Calculated properties

Formula	Symmetry	Theory	Remark	ΔEf [eV atom⁻¹]	observed
In3P2N	I-4m2, #119	GGA-PBEsol	-	-0.03	-
Be5Zn	F-43m	r²SCAN	-	0.06	-
TiNb5N6	R32, #155	HSE	doubtful: it includes the strain energy of another functional's geometry	-1.31	-
Cu3RhAl4	Cmmm, #65	r²SCAN	-	-0.48	-
Zr6C	P-31m	DFT-LDA	doubtful: it includes the strain energy of another functional's geometry	-0.20	-
LaNiCuGa	R3m, #160	r²SCAN	-	-0.43	-
PdAu3	I4/mmm, #139	GGA-PBEsol	-	-0.08	PdAu3 (alloy, Fm-3m): formation enthalpy -32 kJ/mol (298 K, direct reaction calorimetry)
Zr6ZnAg	Pm-3, #200	GGA-PBEsol	-	-0.11	-
Y2RuAl	P4/mmm, #123	r²SCAN	-	-0.45	-
Zr4V3CrGe4	C2/m, #12	GGA-PBEsol	-	-0.69	-
ordered In0.75Ga0.25As0.5Sb0.5	Pmm2, #25	r²SCAN+D4	-	-0.27	-
Zn2SeTe	I-42d	r²SCAN	-	-0.69	-
Zn2OS	Pmmn, #59	DFT-LDA	-	-1.06	-
InGa3PSb3	P3m1	revTPSS	doubtful: it includes the strain energy of another functional's geometry	-0.05	-
Ca3Hg2P4	C2/m, #12	MS-PBEl	doubtful: it includes the strain energy of another functional's geometry	-0.70	-
W5Ag	Cmmm	HSE	-	0.53	-
CaLaSi2	Amm2, #38	GGA-PBEsol	-	-0.68	-
ordered Cd0.2Hg0.8Te	Imm2, #44	BLYP	doubtful: it includes the strain energy of another functional's geometry	-0.24	-
AuCrO2	P63/mmc, #194	LAK	not the ground state	-1.71	-
InSnGaF6	P3, #143	r²SCAN+rVV10	doubtful	-2.49	-
ScRhGaAl4	P4/mmm, #123	HSE	-	-0.75	-
Rb2MnI4	I4/mmm, #139	MACE-MPA-0 (machine-learned potential)	-	-1.19	-
Nb3Mo3Pt2	R32	SevenNet-l3i5 (machine-learned potential)	-	-0.39	-
Ti3NbCN3	Pmm2	DFT-LDA	doubtful: it includes the strain energy of another functional's geometry	-1.92	-